| Crystal | Space group | System | Functional | Remark | Result | experiment |
|---|---|---|---|---|---|---|
| TaSiC2 | P3m1 | - | r2SCAN | - | volume 12.3 Å³/atom | - |
| RuCuAl | I4mm | - | PBEsol | - | E_f -0.16 eV/atom | - |
| MgPdBi | F4̄3m, cubic | - | PBEsol | - | volumetric mass density 8.486 g/cm³; mean nearest-neighbor separation 2.784 Å; lattice constant a 6.430 Å; ⟨d⟩ from the Pd site to its 8 NNs 2.784 Å | - |
| lithium bromide (LiBr) | Fm3̄m, cubic | lattice parameters set to LiCl values | HSE06@PBE | - | calculated lowest direct band-gap energy E_dir 7.317 eV | unstrained LiBr (NaCl structure, Fm-3m): band gap = 7.6 eV |
| epsilon-iron monosilicide | - | under an applied pressure of 12 GPa | PBE0 | doubtful | calculated bandgap 1.83 eV | FeSi (P213) at ambient pressure: band gap = 0.04 eV (approximate, correlated semiconductor, low-temperature gap) |
| Ti2CuAl | P4/mmm | - | PBEsol | - | E_f -0.26 eV/atom | - |
| Ta₃NbP₄ | C2, monoclinic | - | PBEsol | - | transverse sound velocity v_t of the polycrystalline aggregate 3.509 km/s; Debye temperature (elastic) 465.7 K | - |
| AlB2-type yttrium diboride | - | - | PBEsol | - | electrical resistivity at 300 K 12.9 micro-ohm cm | resistivity = 39 μΩ cm (298 K) |
| SrP | P6̄2m, hexagonal | - | PBEsol | without LO-TO splitting | highest Γ-point phonon frequency 423 1/cm | - |
| AgRh3 | Pm-3m | - | rSCAN | doubtful | density of states N(E) averaged over approximately E_F ± 0.4 eV 1.484 states/eV per atom | - |
| moissanite-6H (carborundum) | - | - | PBEsol | - | bulk elastic modulus 222 GPa | bulk modulus = 215 GPa (6H, single crystal) |
| Au₃Pb | Pm3̄m, cubic | - | PBEsol | - | volume 19.5 Å³/atom | - |
| Sr₂TeO | P4/mmm, tetragonal | - | PBE | doubtful: the cell and its end members may not have kept one structure | alloy formation enthalpy from the Fm3̄m parent compounds SrO and SrTe 572.0 meV per atom | - |
| RbO₃Br | R3m, rhombohedral | - | PET-OMAD-S (machine-learned potential) | - | Voigt–Reuss–Hill shear modulus 12.29 GPa; VRH-averaged elastic modulus E 30.39 GPa; C11 42.21 GPa; C12 12.77 GPa; C13 11.78 GPa; C33 23.10 GPa | - |
| HfScN2 | P4/mmm | - | PBE | - | density of states N(E) averaged over approximately E_F ± 0.4 eV 0.209 states/eV per atom; alloy formation enthalpy from the Fm3̄m parent compounds HfN and ScN -85.65 meV per atom | - |
| zinc-blende indium monophosphide | - | -1% uniaxial strain parallel to [111] | PBEsol | without LO-TO splitting | highest Γ-point phonon frequency 299 1/cm | unstrained InP (zincblende, F-43m): highest zone-centre phonon = 308.2 cm⁻¹ (4.2 K, quoted from earlier work) |